Computed values

r2SCAN+rVV10 run on GeBi2Te4 in R3m (remark: without LO-TO splitting) finished: top optical phonon = 178 cm-1; vs experiment: GeBi2Te4 (R-3m): highest zone-centre phonon 152 cm⁻¹ (single crystal, 300 K, Raman scattering)